SrCuO2 (Cmcm), +1.12% shear strain between [001] and [100] by HSE => computed band gap 0.00 eV [observed: SrCuO2 (Cmcm): optical gap 1.42 eV (roughly, for light polarised along the Cu–O chains, at 300 K, by optical absorption and photoreflectance, on a single crystal)]
ordered Sn0.5Si4.5C (P3m1, trigonal) by HSE => density of states within about 0.4 eV of the Fermi level 0.080 states/eV per atom
ordered ScAs0.5Sb0.5 (P4/mmm, tetragonal) by GGA-PBEsol => density of states within about 0.4 eV of the Fermi level 0.173 states/eV per atom
Mg3CrO6 (R3) by mBJ => onset of strong absorption (10 per μm) 1.532 eV, reflectance at 589 nm 28.68 %, refractive index at 589 nm 3.100, extinction coefficient at 589 nm 0.758, refractive index at 193 nm 1.286, extinction coefficient at 193 nm 1.327
Ag2Ga2ScSr (P-3m1, trigonal) by optB88-vdW => density of states within about 0.2 eV of the Fermi level 0.537 states/eV per atom
SSe5Sn2Ta (P3m1, trigonal), (0001) biaxial strain, ε∥ = -2.25%, ε⊥ = 0 by HSE06+D3(BJ) => computed band gap 0.00 eV
Co3Cu6Ni2Rh (I4/mmm, tetragonal) by r²SCAN => density of states within about 0.4 eV of the Fermi level 0.759 states/eV per atom, spin polarisation near the Fermi level -56.63 %, elastic constant C11 188.1 GPa, elastic constant C12 217.1 GPa, elastic constant C13 144.0 GPa, elastic constant C33 220.1 GPa
Hf4Fe2IrRh (P4/mmm) by GGA-PBEsol => volume 16.0 Å³ per atom